We ran RPBE on RuNiCuAl [P4mm] (-1% uniaxial strain along [001]) and found that its mean atomic volume is 12.8 Å³ per atom.
When ZnSnN2 [R3m] is calculated with PET-OMat-S (machine-learned potential), the mean atomic volume is 14.0 Å³ per atom.
When bismuth antimonate [Cmmm, #65] (+2.4% strain applied along the [010] axis) is calculated with DFT (PBE), the mean atomic volume is 15.0 Å³ per atom. Experimentally, unstrained BiSbO4 (C2/c) has a volume of 12.86 Å³/atom (293 K, diffraction).
When AlBSb2 [P3m1, #156] is calculated with DFT (PBEsol), the mean atomic volume is 23.3 Å³ per atom.
We ran rev-vdW-DF2 on FNPt [P3m1, #156] (external pressure of 2 GPa) and found that its mean atomic volume is 12.2 Å³ per atom.
We ran SevenNet-0 (machine-learned potential) on CNTaW [Cm, #8] (+3% strain applied along the [010] axis) and found that its mean atomic volume is 11.1 Å³ per atom.
We ran optB88-vdW on PdSeTe [P3m1, #156] and found that its mean atomic volume is 23.5 Å³ per atom.
We ran PW91 on GeZrN2 [P-6m2] and found that its mean atomic volume is 13.1 Å³ per atom.
We ran CHGNet 0.3.0 (machine-learned potential) on ordered GaP0.2As0.8 [R3m, #160] (-1% (0001) biaxial strain) and found that its mean atomic volume is 22.8 Å³ per atom.
We ran WC on Co2Zr [Fd-3m, #227] and found that its mean atomic volume is 13.2 Å³ per atom. Experimentally, it has a volume of 13.89 Å³/atom (diffraction).
When ordered RbCl0.75Br0.25 [Pmmm, #47] is calculated with DFT (PBE), the mean atomic volume is 33.4 Å³ per atom.
We ran PET-MAD-S 1.6 (machine-learned potential) on Cl3Cs2F3Pt [Fmm2, #42] and found that its mean atomic volume is 26.0 Å³ per atom.
We ran DFT (r2SCAN) on CFe4SnTi2 [P4/mmm, #123] (-2.4% (100) biaxial strain) and found that its mean atomic volume is 11.3 Å³ per atom.
We ran MACE-MPA-0 (machine-learned potential) on NiPt7 [P2/m, #10] (-2% (001) biaxial strain) and found that its mean atomic volume is 14.9 Å³ per atom.
We ran DFT (PBE) on Li7Sn2 [Cmmm] and found that its mean atomic volume is 17.7 Å³ per atom. When it is measured, the volume is 17.84 Å³/atom (diffraction).
We ran DFT (PBE) on Li2NbS6Ta [R-3, #148] and found that its mean atomic volume is 19.2 Å³ per atom.
When gold [Fm-3m, #225] is calculated with DFT (r2SCAN), the mean atomic volume is 17.6 Å³ per atom. Measurements on Au (Fm-3m) find a volume of 16.88 Å³/atom (293 K, diffraction).
When LaTaO4 [Cmmm] is calculated with DFT (r2SCAN), the mean atomic volume is 14.8 Å³ per atom. Experiment gives LaTaO4 (Cmc21) a volume of 13.63 Å³/atom (diffraction).
We ran PET-OMat-S (machine-learned potential) on MgO8Sc4Zn [F-43m, #216] and found that its mean atomic volume is 12.3 Å³ per atom.
We ran r2SCAN+D3(BJ) on wurtzite gallium phosphide and found that its mean atomic volume is 20.3 Å³ per atom. As measured, GaP (F-43m) has a volume of 20.24 Å³/atom (diffraction).
We ran DFT (PBEsol) on FeMn [P4/mmm, #123] (-1.5% (100) biaxial strain) (remark: doubtful) and found that its mean atomic volume is 9.9 Å³ per atom.
When ordered Sc0.5Al0.5N [R-3m, #166] is calculated with PET-OMAD-S+D3(BJ) (machine-learned potential), the mean atomic volume is 9.5 Å³ per atom.
When Li2O6TiW [R3, #146] is calculated with DFT (PBE), the mean atomic volume is 10.4 Å³ per atom.
We ran MACE-MPA-0 (machine-learned potential) on CoPtSi4 [R-3m, #166] and found that its mean atomic volume is 14.6 Å³ per atom.
When BCoFe [Cm, #8] (+1.6% strain applied along the [010] axis) is calculated with DFT (PBEsol), the mean atomic volume is 8.6 Å³ per atom.
We ran DFT (PBEsol) on WN [P63mc] and found that its mean atomic volume is 11.5 Å³ per atom. As measured, WN (P-6m2) has a volume of 10.23 Å³/atom (diffraction).
We ran PET-MAD-S 1.6 (machine-learned potential) on HfReS2Te2 [Imm2, #44] (-2% (001) biaxial strain) and found that its mean atomic volume is 24.1 Å³ per atom.
When Cu6TiW [Pmm2, #25] is calculated with PET-OMAD-S (machine-learned potential), the mean atomic volume is 12.4 Å³ per atom.
We ran PET-OMat-S (machine-learned potential) on Sc3Y2N5 [R-3m] and found that its mean atomic volume is 12.8 Å³ per atom.
We ran DFT (PBEsol) on ordered Hf0.5Ti0.5Si [P21/m, #11] (-1.6% (001) biaxial strain) and found that its mean atomic volume is 15.4 Å³ per atom.
We ran vdW-DF2 on BiO6Sr2Ta [Pmm2, #25] (external pressure of 2 GPa) and found that its mean atomic volume is 17.5 Å³ per atom.
When Au2Li [P-3m1, #164] (+2.4% (0001) biaxial strain) is calculated with SevenNet-l3i5 (machine-learned potential), the mean atomic volume is 17.3 Å³ per atom.